{"formula": "HfSTe", "case": "2D form, biaxial in-plane strain ε = +1%", "xc": "DFT (PBEsol)", "softest optical mode frequency at q = 0 (negative if unstable) [1/cm]": 87.84}
{"formula": "triclinic Na4SiO4", "sg": "P-1", "xc": "DFT (PBE)", "longest center-to-vertex distance in the Na coordination polyhedron [angstrom]": 2.505}
{"formula": "tetragonal RuCu2Co2", "sg": "I4/mmm", "case": "lattice parameters set to RuRh2Co2 values", "xc": "DFT (PBEsol)", "⟨dNN⟩ [angstrom]": 2.516, "average nearest-neighbor distance at the 12-coordinate Cu site [angstrom]": 2.628}
{"formula": "Nb2Se5", "sg": "C2/m", "case": "on the lattice of Nb2S5", "xc": "DFT (PBEsol)", "DOS within ~0.2 eV of EF [states/eV per atom]": 0.348}
{"formula": "orthorhombic Na2HOI", "sg": "Pnma", "xc": "SevenNet-l3i5 (machine-learned potential)", "remark": "without LO-TO splitting", "ω_max(Γ) [1/cm]": 3689}
{"formula": "tetragonal CuZn2O3", "sg": "I-4m2", "xc": "DFT (PBE)", "DOS within ~0.2 eV of EF [states/eV per atom]": 0.672, "highest spin moment of any atom [Bohr magnetons]": 0.001}
{"formula": "MgZn2O3", "sg": "Cm", "case": "-0.75% biaxial strain in the (001) plane", "xc": "DFT-LDA", "cell parameter a [angstrom]": 11.54, "cell length b [angstrom]": 3.194, "cell length c [angstrom]": 7.614, "volumetric mass density [g/cc]": 4.958, "⟨dNN⟩ [angstrom]": 1.941, "minimum distance from Mg to its nearest neighbors [angstrom]": 1.935}
{"formula": "tetragonal Cd2ZnTe3", "sg": "I-4m2", "xc": "DFT (PBEsol)", "mean atomic volume [Å³/atom]": 32.0}
{"formula": "trigonal ordered ZnS0.5Se0.5", "sg": "P3m1", "case": "uniaxially strained by +2% along [11-20]", "xc": "DFT (PBE)", "softest optical mode frequency at q = 0 (negative if unstable) [1/cm]": 62.04}
{"formula": "orthorhombic ordered In0.8Al0.2P", "sg": "Imm2", "xc": "PET-OMat-S (machine-learned potential)", "formation energy per atom [eV atom⁻¹]": -0.31}
{"formula": "In3Ga2P4As", "sg": "R3m", "case": "+0.75% uniaxial strain along [0001]", "xc": "DFT (PBE)", "elastic strain energy [meV atom⁻¹]": 0.460, "uniaxial stress (+ tensile, − compressive) [GPa]": 0.845}
{"formula": "cubic Co3O4", "case": "-4.5% biaxial strain parallel to (001), zero out-of-plane strain", "xc": "DFT (PBE)", "highest spin moment of any atom [Bohr magnetons]": 2.167, "average in-plane normal stress (+ tensile, − compressive) [GPa]": -25.53, "lab value": "unstrained Co3O4 (Fd-3m): ordered moment = 3.25 μB (for Co, 4.2 K, Co2+ site)"}
{"formula": "tetragonal Ta4VC5", "sg": "I4/mmm", "case": "uniaxially strained by +2% along [100]", "xc": "DFT (PBE)", "mean atomic volume [Å³/atom]": 11.0}
{"formula": "trigonal MgAl2HfO6", "sg": "P-3m1", "xc": "DFT (PBEsol)", "conduction-band effective mass [m0]": 1.56}
{"formula": "InGa3TeSe3", "sg": "P3m1", "case": "at 1.5 GPa", "xc": "PBE+D3(BJ)", "volume change [%]": -4.523}
{"formula": "rhombohedral Mn2NiAuPb2", "sg": "R3m", "xc": "PET-OMat-S (machine-learned potential)", "C44 [GPa]": 22.34}
{"formula": "In4Te2SeS", "case": "sheet", "xc": "DFT (PBE)", "cell parameter a [angstrom]": 4.183, "cell length b [angstrom]": 7.236, "⟨dNN⟩ [angstrom]": 2.726, "separation of the outermost nuclei along the surface normal [angstrom]": 5.513, "minimum distance from Se to its nearest neighbors [angstrom]": 2.713, "longest center-to-vertex distance in the Se coordination polyhedron [angstrom]": 2.724}
{"formula": "tetragonal HfGeO4", "sg": "I-4m2", "xc": "r2SCAN meta-GGA", "conduction-band effective mass [m0]": 0.52}
{"formula": "orthorhombic Mn2NF2Cl", "sg": "Pmmm", "xc": "SevenNet-0 (machine-learned potential)", "remark": "not the ground state", "softest optical mode frequency at q = 0 (negative if unstable) [1/cm]": -39.21}
{"formula": "hexagonal WS2", "sg": "P63/mmc", "case": "uniaxially strained by -1.5% along [1-100]", "xc": "GLLB-SC", "hole effective mass (harmonic mean over directions) [m0]": 0.666, "lab value": "WS2 (single layer, P63/mmc): hole mass = 0.39 m_e (monolayer, film, 300 K, parabolic fit of ARPES bands)"}
{"formula": "tetragonal RuCoPt2Si8", "sg": "P4mm", "xc": "MACE-MPA-0 (machine-learned potential)", "formation energy per atom [eV atom⁻¹]": -0.40}
{"formula": "SnGe2Si3N8", "sg": "C2/m", "case": "+3.6% uniaxial strain along [100], other dimensions held", "xc": "PET-OMat-S (machine-learned potential)", "elastic strain energy [meV atom⁻¹]": 18.94, "uniaxial stress (+ tensile, − compressive) [GPa]": 16.25}
{"formula": "IrCu", "sg": "P-6m2", "xc": "DFT (PBE)", "formation energy per atom [eV atom⁻¹]": 0.14}
{"formula": "TiS2", "case": "2D form", "xc": "r2SCAN meta-GGA", "computed smallest valence-to-conduction band gap at the same k-point [eV]": 0.673}